At the PET-MAD-S 1.6 (machine-learned potential) level, trigonal Mo2 S9 W1 (space group P-3m1) (remark: without LO-TO splitting) shows a highest phonon wavenumber at q = 0 (without LO–TO splitting) of 473 cm⁻¹.
According to SevenNet-0 (machine-learned potential), tetragonal C1 N1 Zr2 (space group P4/mmm) (external pressure of 8 GPa) has a mean atomic volume of 12 A^3/atom.
According to GFN1-xTB (tight binding), In2Ga2AlP5 (space group R3m) has a K0 of 70 GPa.
At the DFT (PBE) level, cubic lanthanum orthochromite (remark: not the ground state) shows a unit cell dimension a of 3.898 Å, a calculated density of 6.698 g/cm³, a ⟨dNN⟩ of 2.110 Å and a minimum distance from Cr to any other atom of 1.949 Å. As measured, it has a = 3.9 Å (diffraction). As measured, LaCrO3 (Pnma) has a density of 6.65 g/cm³ (theoretical full density).
According to DFT (PBEsol), δ′-Ti2N (space group I41/amd) (-0.5% biaxial strain in the (100) plane) has a c-axis lattice parameter of 8.736 Å, a calculated density of 4.945 g/cm³, a ⟨dNN⟩ of 2.029 Å, a minimum first-shell coordination distance d_min of N of 2.029 Å, a distance from nitrogen to the furthest atom in its first coordination sphere of 2.068 Å and an ε⊥ (normal to the (100) plane) of 0.273 %. As measured, unstrained Ti2N (P42/mnm) has a density of 4.913 g/cm³ (X-ray density). As measured, unstrained Ti2N (α, tetragonal, I41/amd) has a = 4.14, c = 8.805 Å.
According to rev-vdW-DF2, trigonal Al1 B2 N3 (space group P-3m1) has a mean atomic volume of 11 A^3/atom.
At the GW (G0W0@PBE) level, BaTeSe (space group Fmmm) shows a calculated band gap of 1.2 eV.
At the MACE-MPA-0 (machine-learned potential) level, hexagonal Ge1 Pd4 Si1 (space group P-6m2) (external pressure of 9 GPa) shows a mean atomic volume of 14 A^3/atom.
At the SevenNet-0 (machine-learned potential) level, Mg5ZnS6 (space group C2/m) (+1% uniaxial strain along [100]) shows a mean atomic volume of 18 A^3/atom.
At the PBE+D3(BJ) level, trigonal H4 Mg3 O5 (space group P-3m1) (+2.4% uniaxial deformation along [1-100], cell otherwise fixed) shows an electron effective mass m* of 0.42 m_0.
At the DFT (PBEsol) level, Ca3Ga (space group Fm-3m) (on the lattice of Sr3Ga) shows a ⟨dNN⟩ of 3.603 Å and an average nearest-neighbor distance at the 8-coordinate Ca site of 3.603 Å.
At the DFT (PBEsol) level, ScIrSi3 (space group I4mm) shows a calculated density of 6.640 g/cm³, a ⟨dNN⟩ of 2.437 Å, a unit cell dimension a of 4.057 Å, a c-axis lattice parameter of 9.767 Å and an average nearest-neighbor distance at the 17-coordinate Sc site of 3.155 Å.
At the DFT (PBEsol) level, tetragonal C1 Ni8 O1 (space group P4/mmm) (+3% uniaxial deformation along [001], cell otherwise fixed) shows a net magnetic moment μ of 0.3 μB/atom.
According to HSE03, rhombohedral LaAlO3 (lanthanum aluminium oxide) (space group R-3) has a calculated band gap of 5.5 eV. As measured, LaAlO3 (perovskite) has a band gap of 5.6 eV (d-state bandgap).
At the GFN1-xTB (tight binding) level, orthorhombic Al2 In1 P3 (space group Pmm2) shows a mean atomic volume of 23 A^3/atom.
At the DFT (PBE) level, α-cristobalite-like CO2 (space group P41212) shows an electron effective mass m* of 1.02 m_0.
According to DFT (PBEsol), a sheet of Sb2 Se1 Te2 (uniaxial ε = -1% along the shortest lattice translation) has an E(ε) − E(0) of 0.569 meV atom⁻¹ and a σ2D (uniaxial, tensile positive) of -0.591 N/m.
According to DFT (LDA), Ga2SeS (space group P-6m2) has a K0 of 35 GPa.
At the PBE+D3(BJ) level, monoclinic Ag1 Na1 O4 (space group P2/m) (remark: doubtful: the average over energy may be far from the value at the Fermi level itself, and can even change the other way) shows an electronic DOS in a window of about ±0.2 eV centered on the Fermi energy of 0.665 states/eV per atom.
At the SCAN level, V6GaSn (space group Pm-3) (spins ferromagnetic) shows a net magnetic moment μ of 0.3 μB/atom.
At the MACE-MPA-0 (machine-learned potential) level, cubic Ag7 Li1 (space group Fm-3m) (shear strain of +1.5% between the [001] and [110] directions) shows an E(ε) − E(0) of 0.499 meV atom⁻¹ and a shear stress component of 0.603 GPa.
According to RPBE+D3, hexagonal Al1 Ga1 In2 O6 (space group P-6m2) has a reciprocal of the direction-averaged inverse hole effective mass of 2.041 m_0.
According to DFT (PBE), Nb3Mo2CN4 (space group Amm2) (-1.5% biaxial strain in the (001) plane) has an electronic DOS in a window of about ±0.2 eV centered on the Fermi energy of 0.211 states/eV per atom, an E(ε) − E(0) of 12.01 meV atom⁻¹ and a mean in-plane normal stress in the tension-positive convention of -12.08 GPa.
According to hybrid DFT (HSE06), Mn2NCl (space group Pm) (remark: doubtful: differences from other cells or methods may come from unequal k-meshes, smearings or other settings) has a maximum site-projected spin moment of 3.393 μ_B.
According to MACE-MPA-0 (machine-learned potential), orthorhombic Cr1 Cu1 Te4 Ti1 (space group Ima2) (remark: doubtful) has an E_form of -0.4 eV per atom.
At the DFT (LDA) level, Ca3PBi (space group Pmm2) shows a calculated band gap of 0.0 eV.
At the DFT (PBE) level, w-BN (space group P63mc) shows an E_form of -1.2 eV per atom. When it is measured, the formation enthalpy is -263.2 kJ/mol, or -1.364 eV/atom (powder, 298.15 K, fluorine bomb calorimetry).
According to DFT (PBE), rhombohedral Li2 O6 W1 Zr1 (space group R3) (remark: doubtful) has an electron effective mass m* of 1.34 m_0.
According to revTPSS, trigonal C5 Si3 V2 (space group P3m1) has an electronic DOS in a window of about ±0.2 eV centered on the Fermi energy of 0.388 states/eV per atom.
At the DFT (LDA) level, AuCu I (biaxial ε∥ = +0.5%, (001) plane) (remark: without LO-TO splitting) shows a highest phonon wavenumber at q = 0 (without LO–TO splitting) of 210 cm⁻¹.
At the PBE0@PBE level, Cs2S3 (space group Cmc21) shows a calculated minimum direct energy gap of 3.208 eV.
At the r2SCAN+D3(BJ) level, orthorhombic Cd1 O4 Sn3 (space group Pmm2) (external pressure of 4.5 GPa) shows an electronic DOS in a window of about ±0.2 eV centered on the Fermi energy of 0.089 states/eV per atom.